How well do first-principles methods describe CsVBr3 (P63/mmc)?

Lattice constant a
- calculated, DFT (PBEsol): 7.46 Å
- measured: 7.57 Å (diffraction)
- measured: 7.56 Å (CsNiCl3 type)

Lattice constant c
- calculated, DFT (PBEsol): 6.396 Å
- measured: 6.32 Å (diffraction)

Volume
- calculated, SevenNet-0 (machine-learned potential): 33.86 Å³/atom
- calculated, r2SCAN+U: 32.5 Å³/atom
- calculated, r2SCAN+U+rVV10: 30.97 Å³/atom
- calculated, PET-OMat-S+D3(BJ) (machine-learned potential): 31.53 Å³/atom
- calculated, DFT (PBE): 33.21 Å³/atom
- calculated, DFT (PBEsol): 30.75 Å³/atom
- calculated, SevenNet-l3i5 (machine-learned potential): 34.32 Å³/atom
- calculated, HSE06 hybrid DFT: 33.35 Å³/atom
- calculated, DFT-LDA: 27.95 Å³/atom
- calculated, r2SCAN meta-GGA: 32.1 Å³/atom
- calculated, r2SCAN+rVV10: 30.61 Å³/atom
- measured: 31.36 Å³/atom (diffraction)